Calculated properties

crystal, space group, case, functional, volume per atom [A^3/atom], expt.
samarium tantalum oxynitride (SmTaON2), P212121, -, r²SCAN, 12.7, -
Cd3GeAs2S2, P-4m2, -, r²SCAN, 25.4, -
intermetallic ScGa3, I4/mmm, -, r²SCAN, 17.1, ScGa3 (Pm-3m): volume = 17.17 Å³/atom (diffraction)
As15Te2S16Br15, P1, -, HSE06+D3, 24.4, -
Sc6N5F, C2/m, -, r²SCAN, 11.5, -
La6Cu7GaO14 (lanthanum copper gallium oxide), R-3, -, PBEsol, 16.6, -
scheelite-type zirconium germanate, -, -, r²SCAN, 10.5, volume = 10.41 Å³/atom (diffraction)
KLiO, P4/nmm, -, HSE06, 17.8, -
Ti3TaSi4 (titanium tantalum silicide), Pm, -, r²SCAN, 14.8, -
Ni3Pt2Ag2, R-3m, -, r2SCAN+rVV10, 13.8, -
Co15Pt5Cu3Ga, P-3m1, -, r²SCAN, 12.0, -
beta-barium orthotitanate, -, -, r²SCAN, 17.8, volume = 17.65 Å³/atom (diffraction)
Ir10BeZn9, Cm, -, r²SCAN, 13.7, -
CdCu2GeSe2S2, C2, -, r²SCAN, 21.4, -
Ti2PTe2, P-3m1, -, r2SCAN+rVV10, 22.3, -
Hf15Ti7RuWO48, Cmm2, -, r²SCAN, 11.8, -
Mn2PtB2 (manganese platinum boride), Cmmm, ISPIN = 1, r²SCAN, 9.4, -
strontium tellurite (SrTeO3), P21/c, -, r²SCAN, 17.2, "SrTeO3 (C2): volume = 17.89 Å³/atom (295 K, diffraction)"
TiVO4 (titanium vanadium oxide), C2221, -, r2SCAN+U, 11.2, -
Bi6LaSbS12, P21/m, -, r2SCAN+rVV10, 24.9, -
CaSnF6 (calcium tin fluoride), P-31c, -, r2SCAN+rVV10, 15.0, -
Ti15Ca16TeO48, P-1, ISPIN = 1, r2SCANh, 11.2, -
AlCa3NaAs2Se2, P21/c, -, r2SCAN+rVV10, 24.3, -
Fe2ThSiC, Cmcm, -, r²SCAN, 14.9, -